{"formula": "Cu2Cr3NbO8", "sg": "P63mc", "xc": "PBE+U", "formation energy [eV/atom]": -2.09}
{"formula": "AgInGa2", "sg": "C2/m", "xc": "PET-OMAD-S (machine-learned potential)", "formation energy [eV/atom]": 0.04}
{"formula": "Hf₃Zr₄N₇", "sg": "C2/m, no. 12", "xc": "PET-OMat-S (machine-learned potential)", "formation energy [eV/atom]": -1.82}
{"formula": "tetradymite-type Sb2SeTe2", "sg": "R-3m", "case": "-1% biaxial strain in the (0001) plane", "experimental value": "unstrained Sb2SeTe2 (R-3m): volume 30.32 Å³/atom (302 K, diffraction)", "xc": "PBE+D3(BJ)", "cell volume per atom [A^3/atom]": 29.4}
{"formula": "LuVHg", "sg": "Fmm2", "case": "-3% biaxial strain in the (010) plane, other dimensions held", "xc": "DFT-PBEsol", "remark": "doubtful", "total energy per atom referenced to zero strain [meV/atom]": 28.04}
{"formula": "Cu3PS3", "sg": "R3c", "xc": "AM05", "computed minimum direct band gap [eV]": 1.630}
{"formula": "Nb₆CoCu", "sg": "Pm-3, no. 200", "case": "uniaxial [001] strain of -1.6%", "xc": "DFT-PBEsol", "cell volume per atom [A^3/atom]": 15.8}
{"formula": "silver sulfide", "sg": "Cmcm, no. 63", "experimental value": "Ag2S (P21/c): volume 18.93 Å³/atom (diffraction)", "xc": "DFT-PBEsol", "cell volume per atom [A^3/atom]": 19.4}
{"formula": "VWSe₂Te₂", "sg": "P3m1, no. 156", "xc": "PBE+D3(BJ)", "magnetic moment [μB per atom]": 0.14}
{"formula": "GaAlN₂", "sg": "I4₁/amd, no. 141", "xc": "HSE06@PBE", "computed minimum direct band gap [eV]": 3.158}
{"formula": "Ga2NP", "sg": "P-6m2", "xc": "optB88-vdW", "remark": "doubtful: it includes the strain energy of another functional's geometry", "formation energy [eV/atom]": 0.32}
{"formula": "frohbergite (iron ditelluride)", "case": "-3% [010] uniaxial strain, lateral dimensions fixed", "xc": "DFT-PBE", "remark": "doubtful: the gap is so narrow that the bands may be crossed or inverted", "computed minimum direct band gap [eV]": 0.665}
{"formula": "Ba₂H₃NO₆", "sg": "P-62m, no. 189", "case": "uniaxial [0001] strain of +2%", "xc": "DFT-r2SCAN", "me* [m_0]": 3.86}
{"formula": "YLuO3", "sg": "P3m1", "case": "on the lattice of LaLuO3", "xc": "DFT-PBEsol", "mean nearest-neighbour (NN) spacing [Å]": 2.288, "average Y-site bond length (7 nearest neighbors) [Å]": 2.414}
{"formula": "tungsten trioxide", "sg": "P-42₁m, no. 113", "case": "at p = 8 GPa", "xc": "DFT-r2SCAN", "enthalpy relative to the P4/ncc phase [meV/atom]": 33.00}
{"formula": "Ga₃PSb₂", "sg": "F222, no. 22", "xc": "MACE-MPA-0 (machine-learned potential)", "cell volume per atom [A^3/atom]": 26.5}